ZrPtNi<sub>4</sub> in F-43m
functional: HSE
VRH Poisson's ratio: 0.304
speed of sound (longitudinal, polycrystalline): 5.499 km/s
transverse acoustic velocity v<sub>T</sub> in polycrystalline form: 2.918 km/s
Debye temperature Θ<sub>D</sub> from the average sound velocity: 416.9 K

magnesium hexafluorostannate in Fm-3m
functional: GGA-PBEsol
VRH Poisson's ratio: 0.289
speed of sound (longitudinal, polycrystalline): 6.049 km/s
transverse acoustic velocity v<sub>T</sub> in polycrystalline form: 3.296 km/s
Debye temperature Θ<sub>D</sub> from the average sound velocity: 439.2 K

HfRhPt in Imm2
functional: GGA-PBEsol
VRH Poisson's ratio: 0.362
speed of sound (longitudinal, polycrystalline): 4.265 km/s
transverse acoustic velocity v<sub>T</sub> in polycrystalline form: 1.985 km/s
Debye temperature Θ<sub>D</sub> from the average sound velocity: 263.2 K

Mg<sub>3</sub>HgSe<sub>4</sub> in P-43m
functional: PBEsol+D3(BJ)
VRH Poisson's ratio: 0.385
speed of sound (longitudinal, polycrystalline): 3.861 km/s
transverse acoustic velocity v<sub>T</sub> in polycrystalline form: 1.669 km/s
Debye temperature Θ<sub>D</sub> from the average sound velocity: 188.0 K

elpasolite Cs<sub>2</sub>KAlF<sub>6</sub> in Fm-3m
functional: GGA-PBEsol
VRH Poisson's ratio: 0.286
speed of sound (longitudinal, polycrystalline): 3.983 km/s
transverse acoustic velocity v<sub>T</sub> in polycrystalline form: 2.180 km/s
Debye temperature Θ<sub>D</sub> from the average sound velocity: 280.1 K

BaSiCl<sub>6</sub> in Fm-3m
functional: PET-MAD-S 1.6+D3(BJ) (machine-learned potential)
VRH Poisson's ratio: 0.350

RbNa2P in Fm-3m
functional: GGA-PBEsol
remark: doubtful: two programs disagree under PBEsol
VRH Poisson's ratio: 0.304
speed of sound (longitudinal, polycrystalline): 3.731 km/s
transverse acoustic velocity v<sub>T</sub> in polycrystalline form: 1.980 km/s
Debye temperature Θ<sub>D</sub> from the average sound velocity: 226.9 K

beta-tin monotelluride
functional: GGA-PBEsol
VRH Poisson's ratio: 0.228
speed of sound (longitudinal, polycrystalline): 3.684 km/s
transverse acoustic velocity v<sub>T</sub> in polycrystalline form: 2.186 km/s
Debye temperature Θ<sub>D</sub> from the average sound velocity: 229.5 K
experimental value: Poisson's ratio 0.267 (isotropic average of measured elastic constants), longitudinal speed of sound 3.23 km/s (298 K), transverse speed of sound 1750 m/s (ultrasonic pulse echo), Debye temperature 170.5 K (NaCl structure, from elastic constants, from room-temperature elastic constants)

Ti3AlC in Pm-3m
functional: PET-OMAD-S (machine-learned potential)
VRH Poisson's ratio: 0.244
speed of sound (longitudinal, polycrystalline): 7.965 km/s
transverse acoustic velocity v<sub>T</sub> in polycrystalline form: 4.636 km/s
Debye temperature Θ<sub>D</sub> from the average sound velocity: 632.5 K
experimental value: Poisson's ratio 0.25 (powder)

Cs<sub>3</sub>NaS in Pm-3m
functional: GGA-PBEsol
VRH Poisson's ratio: 0.273
speed of sound (longitudinal, polycrystalline): 2.398 km/s
transverse acoustic velocity v<sub>T</sub> in polycrystalline form: 1.339 km/s
Debye temperature Θ<sub>D</sub> from the average sound velocity: 112.5 K

Cs<sub>2</sub>RbIrCl<sub>6</sub> in Fm-3m
functional: GGA-PBEsol
VRH Poisson's ratio: 0.332

Ba<sub>2</sub>SrNa in Pmmm
functional: GGA-PBEsol
VRH Poisson's ratio: 0.253
speed of sound (longitudinal, polycrystalline): 2.266 km/s
transverse acoustic velocity v<sub>T</sub> in polycrystalline form: 1.303 km/s
Debye temperature Θ<sub>D</sub> from the average sound velocity: 115.5 K

Sr<sub>2</sub>Mn<sub>2</sub>SnGe in Imma
functional: GGA-PBEsol
remark: not the ground state
VRH Poisson's ratio: 0.256
speed of sound (longitudinal, polycrystalline): 3.666 km/s
transverse acoustic velocity v<sub>T</sub> in polycrystalline form: 2.099 km/s
Debye temperature Θ<sub>D</sub> from the average sound velocity: 238.9 K

Ti<sub>3</sub>Cu in Pm-3n
functional: N12
VRH Poisson's ratio: 0.328
speed of sound (longitudinal, polycrystalline): 5.674 km/s
transverse acoustic velocity v<sub>T</sub> in polycrystalline form: 2.873 km/s
Debye temperature Θ<sub>D</sub> from the average sound velocity: 387.8 K

NaRa2O6Cl in Fm-3m
functional: HSE
VRH Poisson's ratio: 0.283
speed of sound (longitudinal, polycrystalline): 4.491 km/s
transverse acoustic velocity v<sub>T</sub> in polycrystalline form: 2.471 km/s
Debye temperature Θ<sub>D</sub> from the average sound velocity: 341.6 K

LuRu in Pm-3m
functional: GGA-PBEsol
VRH Poisson's ratio: 0.319
speed of sound (longitudinal, polycrystalline): 4.118 km/s
transverse acoustic velocity v<sub>T</sub> in polycrystalline form: 2.125 km/s
Debye temperature Θ<sub>D</sub> from the average sound velocity: 271.4 K